Calculated properties

Task: estimate the r2SCAN+U result for Ba8ScCr7F40 [P1].
Answer: K0 48 GPa

Task: estimate the HSE06 result for ordered AgAlSe0.5S1.5 [C2].
Answer: calculated Eg (direct) 2.90 eV, calculated band gap including spin-orbit coupling 2.88 eV, calculated density 4.16 g/cm^3 and energy relative to competing phases 4 meV atom⁻¹

Q: What does r²SCAN give for Ca4ZrN4 [P-1]?
A: The E_form is -1.3 eV/atom.

Task: estimate the r²SCAN result for a Vac_{O}⁰ center in yttrium scandate [Pnma] (oxygen-rich environment).
Answer: formation energy E_f 7.0 eV

Task: estimate the r²SCAN result for Li7Ag24 [P4/mmm] (non-spin-polarized).
Answer: mean atomic volume 17 A^3/atom

Q: What does r2SCAN+rVV10 give for ZnHfF6 [R-3]?
A: The E_form is -3.5 eV/atom.

Q: What does r²SCAN give for hexagonal Pd2As?
A: The mean atomic volume is 16 A^3/atom.
When Pd2As (Cmc21) is measured, the volume is 14.98 Å³/atom (diffraction).

Q: What does HSE06 give for Ti8TaV15O56 [R3]?
A: The calculated energy band gap is 3.5 eV.